Calculated properties

Within PW91, a HfMoN2(11-20) slab [P-6m2, hexagonal] (3.6 Å film) is found to have a work function of 2.89 eV. a GaAlNAs(11-20) slab [R3m, rhombohedral] (5.3 Å film) was studied in r²SCAN+rVV10, where its electron affinity equals 4.22 eV. a Cu3Al(001) slab [Pmmn, orthorhombic] (13.7 Å film) was studied in PBE, where its work function equals 4.42 eV. As substituting for Ge in GeSi7 [Amm2] (1 in 4) was studied in MACE-MPA-0 (machine-learned potential), where its substitution energy equals 0.15 eV. Within PBEsol+D3(BJ), a two-dimensional structure of CdCl2 (cadmium chloride) [R-3m, rhombohedral] (2 layers) is found to have an electron affinity of 4.35 eV. The (010) surface of Sb4SeTe5 [C2/m] (8.5 Å film) was studied in PBEsol, where its mean distance to the nearest neighbour equals 2.762 Å, its distance between the film's outermost nuclei equals 8.191 Å and its shortest distance between two atoms equals 2.658 Å. A (001) surface slab of InP (indium phosphide) (about 14 Å thick, with Ga for the outermost In) was studied in PBE, where its mean distance to the nearest neighbour equals 2.616 Å, its height between the outermost atoms equals 10.90 Å and its distance from a replaced site to the nearest atom of the rest of the film equals 2.509 Å. a fcc ruthenium(311) slab (9.2 Å film) was studied in optB88-vdW, where its density of states within about 0.2 eV of the Fermi level equals 1.425 states/eV per atom. Within PBE0@PBE, Si2GeN4 [P21/m, monoclinic] is found to have a theoretical widest gap near the Fermi level of 5.964 eV and a theoretical gap between filled and empty levels of 5.964 eV. BaPSe3 [P21/c, monoclinic] was studied in PBE, where its volume equals 30.2 Å³ per atom. When it is measured, the volume is 28.68 Å³/atom (diffraction). Within PBE, a CsRbGeF6(110) slab [F-43m, cubic] (6.4 Å film) is found to have an electron affinity of 2.04 eV. AgBiCr2O8 [I-4] was studied in rVV10+U, where its volume equals 12.9 Å³ per atom. Measurements on it find a volume of 12.94 Å³/atom (diffraction). Within PBEsol, substitutional B on the N site in ZrMoN2 [P-6m2, hexagonal] (1 in 18) is found to have a density of states within about 0.4 eV of the Fermi level of 0.520 states/eV per atom. Within SevenNet-0 (machine-learned potential), Li3ZnSn [R3m, rhombohedral] is found to have a volume of 17.0 Å³ per atom. Within PBEsol, Fe3CoIr3In [Pmmm, orthorhombic] is found to have a volume of 13.5 Å³ per atom. a SrCu2Sb2(110) slab [P4/nmm, tetragonal] (9.0 Å film) was studied in WC (remark: doubtful: it includes the strain energy of another functional's geometry), where its surface energy equals 0.82 J/m². Within r²SCAN+rVV10, substitutional Ti on the Bi site (next to 1 Se and 5 Te) in Bi3SbSeTe5 [P1, triclinic] (1 in 9) (remark: doubtful: it includes the strain energy of another functional's geometry) is found to have a substitution energy of -1.29 eV. Within HSE06@PBE, a sheet of AlSe [C2/m] (4 layers) is found to have an electron affinity of 3.28 eV. B2 MgAu [Pm-3m, cubic] was studied in SevenNet-l3i5 (machine-learned potential), where its shear modulus (Hill average) equals 9.03 GPa, its Young's modulus (Hill average) equals 26.18 GPa, its elastic constant C11 equals 87.26 GPa, its elastic constant C12 equals 83.54 GPa and its elastic constant C44 equals 21.99 GPa. Within PBE, the (100) surface of LaZn2InAs [P4/nmm] (4.7 Å film) is found to have a work function of 4.12 eV. a Mg4SiGe(101) slab [P4/mmm, tetragonal] (10.9 Å film) was studied in LDA, where its electron affinity equals 3.08 eV. Within PBEsol, substitutional Sb on the Se site in NaCrSe2 [R-3m, rhombohedral] (1 in 14) is found to have a net spin moment of the cell of 20 μB and a largest spin moment on one atom of 2.782 μB. Within PET-OMat-S+D3(BJ) (machine-learned potential), the (111) surface of K2PdCl6 [Fm-3m] (11.5 Å film) is found to have a surface energy of 0.18 J/m². Pt6CoPdSi8 [Pm, monoclinic] was studied in r2SCAN, where its density of states within about 0.4 eV of the Fermi level equals 0.243 states/eV per atom and its energy of mixing from Pt3PdSi4 and Pt3CoSi4 in the P21/m structure equals 3.032 meV/atom.